wurtzite GaN alloyed with Nd at 8.33% of the cation sites, zero stress, one Ga44Nd4N48 special quasirandom structure (SQS) | r2SCAN+rVV10 (remark: not checked against measurements) | unit-cell dimension a 3.242 Å | c 5.236 Å
wurtzite Al0.67Sc0.33N with Be on 12.5% of the cation sites and compensating vacancies on 4.17% of the N sites, stress-free, one quasi-random Al26Sc16Be6N46 cell | r²SCAN (remark: not checked against measurements) | unit-cell dimension a 3.274 Å | c 4.875 Å
nickel nitride (Ni3N) (No. 182) | r²SCAN | length of lattice vector a 4.572 Å | lattice constant c 4.245 Å; vs observed: a = 4.622, c = 4.306 Å
La2PBr2 (No. 164) | r²SCAN (remark: without dispersion, so weakly bound layers or chains may lie too far apart) | length of lattice vector a 4.274 Å | lattice constant c 10.350 Å
Hf0.5Zr0.5O2 (polar orthorhombic Pca2₁) doped with La on 18.8% of the cation sublattice and charge-balanced by vacancies on 4.69% of O sites, zero stress, one Hf13Zr13La6O61 special quasirandom structure (SQS) | GGA-PBEsol (remark: not checked against measurements; the polar phase is strongly distorted) | unit-cell dimension a 5.285 Å | b-axis lattice constant 5.132 Å | c 5.192 Å
polar orthorhombic (Pca21) ZrO2 with Ga on 6.25% of the cation sites and Ta on 6.25% of the cation sites, zero stress, one Zr28Ga2Ta2O64 special quasirandom structure (SQS) | GGA-PBEsol (remark: not checked against measurements) | unit-cell dimension a 5.259 Å | b-axis lattice constant 5.023 Å | c 5.053 Å
wurtzite Zn0.67Mg0.33O alloyed with Be at 16.7% of the cation sites, zero stress, one Zn24Mg16Be8O48 special quasirandom structure (SQS) | DFT-LDA (remark: not checked against measurements) | unit-cell dimension a 3.117 Å | c 4.969 Å
polar orthorhombic (Pca21) ZrO2 with Si on 6.25% of the cation sites, film orientation (001), -2% biaxial strain, Zr30Si2O64 simulation cell, one quasi-random structure | r2SCAN+rVV10 (remark: not checked against measurements) | unit-cell dimension a 5.200 Å | b-axis lattice constant 4.948 Å | c 5.126 Å
Sc-substituted GaN in the layered hexagonal phase, kept flat, with Sc at 25% cation-site occupancy, lattice-matched in plane to wurtzite (0001), biaxially strained by 0%, one SQS supercell (Ga36Sc12N48) | r²SCAN (remark: not checked against measurements) | unit-cell dimension a 3.273 Å | c 4.939 Å
SrTiO3 (perovskite), (001) film at +0.5% biaxial strain, space group Ima2, pseudocubic axes a ≤ b | r2SCAN+rVV10 (remark: not checked against measurements; its symmetry isn't settled) | length of lattice vector a 3.917 Å | b-axis length 3.917 Å | lattice constant c 3.880 Å | volume per formula unit 59.53 Å³ | avg. ∠M–X–M (X = anion linking MX₆ octahedra) 172.4 deg
B2 AgY | GGA-PBEsol | length of lattice vector a 3.583 Å; vs observed: a = 3.62 Å (CsCl type, 298 K)
HfO2 (polar orthorhombic Pca2₁) doped with Gd on 12.5% of the cation sublattice and charge-balanced by vacancies on 3.12% of O sites, film orientation (111), +2% biaxial strain, Hf28Gd4O62 simulation cell, one quasi-random structure | r2SCAN+rVV10 (remark: not checked against measurements) | unit-cell dimension a 5.286 Å | b-axis lattice constant 5.114 Å | c 5.144 Å
a (111) superlattice of perovskite SrTiO3 and SrHfO3, 1 and 3 cation planes in turn, stress-free, space group P21/c, pseudocubic axes a ≤ b ≤ c | DFT-LDA (remark: not checked against measurements) | length of lattice vector a 3.985 Å | b-axis length 3.998 Å | lattice constant c 3.998 Å | volume per formula unit 63.69 Å³ | avg. ∠M–X–M (X = anion linking MX₆ octahedra) 158.3 deg | maximum angular distortion of the unit cell from 90° 0.1 deg
anion-doped polar o-ZrO2 with 3.12% of the anion sites occupied by N and 1.56% of the O sites vacant as charge compensation, film orientation: (111), biaxial strain: 0%, cell: Zr32O61N2 | r2SCAN+rVV10 (remark: not checked against measurements) | unit-cell dimension a 5.266 Å | b-axis lattice constant 5.072 Å | c 5.097 Å
LaOs4B4 (P42/n) | r²SCAN | length of lattice vector a 7.640 Å | lattice constant c 3.985 Å; vs observed: a = 7.611, c = 3.998 Å (NdCo4B4 type, X-ray diffraction)
SrAu5 (P6/mmm) | GGA-PBEsol | length of lattice vector a 5.6053 Å | lattice constant c 4.5656 Å; vs observed: a = 5.627, c = 4.616 Å (diffraction)
wurtzite AlN with 8.33% Mg and 8.33% Ti on the cation sublattice, film orientation (0001), +2% biaxial strain, Al40Mg4Ti4N48 simulation cell, one quasi-random structure | r2SCAN+rVV10 (remark: not checked against measurements) | unit-cell dimension a 3.210 Å | c 4.899 Å
polar orthorhombic (Pca21) HfO2 with Ti on 6.25% of the cation sites, (111) film at -3% biaxial strain, one quasi-random Hf30Ti2O64 cell | GGA-PBEsol (remark: not checked against measurements) | unit-cell dimension a 5.148 Å | b-axis lattice constant 4.946 Å | c 4.978 Å
rock salt yttrium monotelluride (No. 225) | r²SCAN (remark: without dispersion, so weakly bound layers or chains may lie too far apart; the lattice has imaginary phonons at 295 K in one or more functionals) | length of lattice vector a 6.166 Å; vs observed: a = 6.098 Å (NaCl type, 298 K)
Gd-substituted AlN in the layered hexagonal phase, kept flat, with Gd at 16.7% cation-site occupancy, zero stress, one Al40Gd8N48 special quasirandom structure (SQS) | DFT-LDA (remark: not checked against measurements) | unit-cell dimension a 3.403 Å | c 4.319 Å
wurtzite AlN with 16.7% Zn and 16.7% Ti on the cation sublattice, film orientation (0001), 0% biaxial strain, Al32Zn8Ti8N48 simulation cell, one quasi-random structure | DFT-LDA (remark: not checked against measurements) | unit-cell dimension a 3.142 Å | c 4.985 Å
HfO2 (polar orthorhombic Pca2₁) doped with In on 6.25% of the cation sublattice and charge-balanced by vacancies on 1.56% of O sites, film orientation (111), -2% biaxial strain, Hf30In2O63 simulation cell, one quasi-random structure | DFT-LDA (remark: not checked against measurements) | unit-cell dimension a 5.146 Å | b-axis lattice constant 4.953 Å | c 4.987 Å
B1-phase GaN with Zn occupying 8.33% and Ta occupying 4.17% of cation sites, zero stress, one Ga42Zn4Ta2N48 special quasirandom structure (SQS) | r²SCAN (remark: not checked against measurements) | unit-cell dimension a 4.245 Å
w-AlN with 6.25% Ge and 2.08% compensating vacancies on the cation sublattice, zero stress, one Al44Ge3N48 special quasirandom structure (SQS) | r²SCAN (remark: not checked against measurements) | unit-cell dimension a 3.112 Å | c 4.987 Å
zinc-blende-type AlN alloyed with Zn and Mo at cation fractions of 12.5% and 4.17%, respectively, zero stress, one Al40Zn6Mo2N48 special quasirandom structure (SQS) | r²SCAN (remark: not checked against measurements) | unit-cell dimension a 4.417 Å
rock salt Al0.83Sc0.17N with In on 2.08% of the cation sites, stress-free, one quasi-random Al39Sc8InN48 cell | GGA-PBEsol (remark: not checked against measurements) | unit-cell dimension a 4.147 Å
wurtzite AlN with 4.17% Ca and 2.08% V on the cation sublattice, zero stress, one Al45Ca2VN48 special quasirandom structure (SQS) | HSE (remark: not checked against measurements) | unit-cell dimension a 3.135 Å | c 4.996 Å
D022 Al3Ta (I4/mmm) | r²SCAN | length of lattice vector a 3.835 Å | lattice constant c 8.504 Å; vs observed: a = 3.842, c = 8.553 Å (D022)
AlN with dual cation substitution by Ca (16.7%) and V (8.33%) in the layered-hexagonal (h-BN-type) phase, layers held planar, zero stress, one Al36Ca8V4N48 special quasirandom structure (SQS) | r2SCAN+rVV10 (remark: not checked against measurements) | unit-cell dimension a 3.408 Å | c 4.286 Å
HfO2 (polar orthorhombic Pca2₁) doped with Y on 6.25% of the cation sublattice and charge-balanced by vacancies on 1.56% of O sites, film orientation (111), -1% biaxial strain, Hf30Y2O63 simulation cell, one quasi-random structure | r2SCAN+rVV10 (remark: not checked against measurements) | unit-cell dimension a 5.217 Å | b-axis lattice constant 5.017 Å | c 5.065 Å
anatase TiO2 co-doped with 1 Pb and 2 Ta on Ti sites per 8 formula units, most stable configuration found, fully relaxed cell, P2 symmetry, ideal anatase axes with a ≤ b | r2SCAN+rVV10 (remark: not checked against measurements) | length of lattice vector a 3.803 Å | b-axis length 3.803 Å | lattice constant c 10.823 Å | volume per formula unit 39.12 Å³ | maximum angular distortion of the unit cell from 90° 1.3 deg
SrTiO3/CaHfO3 superlattice (perovskite structure, (111) orientation), 1 and 1 cation planes in turn, stress-free, space group Pc, pseudocubic axes a ≤ b ≤ c | GGA-PBEsol (remark: not checked against measurements) | length of lattice vector a 3.930 Å | b-axis length 3.944 Å | lattice constant c 3.944 Å | volume per formula unit 61.13 Å³ | avg. ∠M–X–M (X = anion linking MX₆ octahedra) 155.3 deg | maximum angular distortion of the unit cell from 90° 0.7 deg